Simulation summary

compound  symmetry  system  method  remark  atomic volume [Å^3/atom]  measured
IrAlCoCu  P3m1  -  PBEsol  -  13  -
Sc2PBi  P6_3/mmc  -  PET-OMat-S (machine-learned potential)  -  23  -
CaNbVO6  P1  -  PBEsol  doubtful: it relaxed to a cell whose proportions differ from the given one's by over 8%  13  -
Si5Ge3Sn2  Cm  -  r2SCAN  -  23  -
Zr6SnBi2  P-62m  -  HSE06  -  23  -
MoPt2  Immm  under biaxial strain of -2% in the (010) plane  PBEsol  -  15  unstrained MoPt2 (Immm): volume 15.06 Å³/atom (diffraction)
MgO  Pm-3m  pressure: 16 GPa  optB88-vdW  -  9  MgO (Fm-3m) at ambient pressure: volume 9.28 Å³/atom (77 K, diffraction)
Ni2BC  P21/m  -  PET-OMat-S (machine-learned potential)  -  8  -
NiAs-type AlAs  P63/mmc  -2% uniaxial strain along [0001]  MACE-MPA-0 (machine-learned potential)  -  18  unstrained AlAs (F-43m): volume 22.67 Å³/atom (diffraction)
CaK2Se2  P-3m1  under biaxial strain of -0.8% in the (10-10) plane  HSE06  -  32  -
MgZnSi  P6_3/mmc  -  r2SCAN  -  18  -
Kr  Fm-3m  pressure: 3 GPa  rVV10  -  33  -
La2AlLuO6  Pm  -  PET-OMat-S (machine-learned potential)  -  17  -
Y2Cu2Al  Cmmm  -  SevenNet-0 (machine-learned potential)  -  20  -
Tl2Se5  C2/m  -  r2SCAN  -  29  -
Y2Cr2C3  C2/m  under biaxial strain of -2% in the (001) plane  r2SCAN  -  13  -
TiSnPtS6  R3  under biaxial strain of -1% in the (0001) plane  rev-vdW-DF2  -  21  -
Nb5Ir7  Pmm2  uniaxially strained by +1.2% along [010]  r2SCAN  -  16  -
BaPbTi2O6  Amm2  uniaxially strained by +2.4% along [010]  r2SCAN  -  13  -
Ba2CdH6  I4/mmm  -  SCAN+rVV10  -  15  -
Sr2ZrTaO6  Fm-3m  uniaxially strained by -0.5% along [110]  PET-OMat-S (machine-learned potential)  -  14  -
Zn4SeTe2S  Cm  uniaxially strained by +0.8% along [001]  HSE06  -  25  -
Hf2SnSe6  C2/m  -  r2SCAN+rVV10  -  26  -
cubic Laves phase HfFe2  -  -  HSE06  -  15  -
CoPt7Si2  I4/mmm  -  LDA  -  15  -
BaAgNiAl5  C2/c  -  r2SCAN  -  19  -
Tl6WO12  R-3  -  PET-OMAD-S (machine-learned potential)  -  14  -
alpha-Sr2CrO4  I4/mmm  spins up-up-down  r2SCAN  -  13  Sr2CrO4 (Pna21): volume 14.80 Å³/atom (diffraction)
In4GaN5  I4/m  uniaxially strained by -1.6% along [100]  r2SCAN  -  12  -
Pt2Se3  R-3m  under biaxial strain of -3% in the (0001) plane  r2SCAN+D3(BJ)  -  20  -
SrMoS3  Pm-3m  at 1.5 GPa  BEEF-vdW  -  22  -
In5BN5P  Cm  -  r2SCAN  -  15  -